r2SCAN meta-GGA gives AlLuB2O6 in R-3 an effective mass of electrons of 1.35 m₀.
As measured, unstrained InPS4 (I-4) has a band gap of 3.44 eV. DD-RSH-CAM predicts that InPS4 in I-4 (+1% uniaxial strain along [001]) has a calculated band gap Eg of 4.00 eV.
r2SCAN meta-GGA predicts that Ga2In2AsSb2P in Pm has a largest normal-mode wavenumber at the simulation cell's Brillouin-zone center of 309.4 1/cm and a ΔE_mix vs. Pm In2Ga2AsSb3 and Pm In2Ga2AsP3 of 36.31 meV atom⁻¹.
DFT (PBEsol) predicts that WC-type ZrS in P-6m2 (remark: without LO-TO splitting) has a highest phonon wavenumber at q = 0 (without LO–TO splitting) of 330 1/cm.
DFT-LDA predicts that LiNbO3-type SnZnO3 in R3c (+4.5% uniaxial strain along [1-100]) has an E(ε) − E(0) of 15.10 meV atom⁻¹ and a uniaxial stress (+ tensile, − compressive) of 9.785 GPa.
PET-OMat-S (machine-learned potential) predicts that Sn2AgP3 in Cc has a Hill shear modulus of 24.16 GPa, a Hill-averaged Young's modulus of 63.43 GPa, an isotropic Poisson ratio (VRH) of 0.312, a longitudinal sound velocity vl (polycrystalline) of 4.313 km/s, a polycrystalline shear wave velocity of 2.253 km/s and a Debye temperature (elastic) of 255.0 K.
rVV10 predicts that Ti2SSe3 in C2/m (on the lattice of Hf2SSe3) has a mean nearest-neighbor separation of 2.569 Å and a mean distance between the titanium site and the 6 closest atoms of 2.606 Å.
r2SCAN meta-GGA gives Cr2La2O3Te2 in I4/mmm (remark: not the ground state) a volume per atom of 19.7 Å^3/atom.
HSE06 hybrid DFT predicts that AlCo2Si in P4/mmm (remark: without LO-TO splitting) has a highest phonon wavenumber at q = 0 (without LO–TO splitting) of 392 1/cm.
DFT (PBEsol) predicts that SiGe in P3m1 (at 3 GPa) has a lowest optical phonon frequency at Γ (imaginary shown as negative) of 55.82 1/cm.
optB88-vdW gives AlCu2BaS4 in I-42m an electronic density of states near the Fermi level (within about 0.2 eV) of 0.481 states/eV per atom.
r2SCAN meta-GGA gives PdPtNi2V2 in Pmm2 (-1.5% biaxial strain in the (100) plane) an electronic density of states near the Fermi level (within about 0.2 eV) of 0.804 states/eV per atom, an E(ε) − E(0) of 7.153 meV atom⁻¹ and an average in-plane normal stress (+ tensile, − compressive) of -5.864 GPa.
PET-MAD-S 1.6 (machine-learned potential) gives HgLi2SiSe2Te2 in Fmm2 (+2.4% shear strain between [010] and [100]) a lowest optical phonon frequency at Γ (imaginary shown as negative) of 27.23 1/cm.
DFT-LDA gives VTiZrS6 in P3m1 (on the lattice of ZrTiSnS6) an electronic density of states near the Fermi level (within about 0.2 eV) of 0.350 states/eV per atom, a spin polarisation in the vicinity of the Fermi level of 80.21 % and a highest spin magnetic moment among all atomic sites of 1.098 μ_B.
SevenNet-0 (machine-learned potential) gives InAgAuSn in P4_2/mmc (remark: doubtful: it relaxed to a cell whose proportions differ from the given one's by over 8%; without LO-TO splitting) a highest phonon wavenumber at q = 0 (without LO–TO splitting) of 108 1/cm.
WC gives HfBa2Se4 in I4/mmm an effective mass of electrons of 0.19 m₀.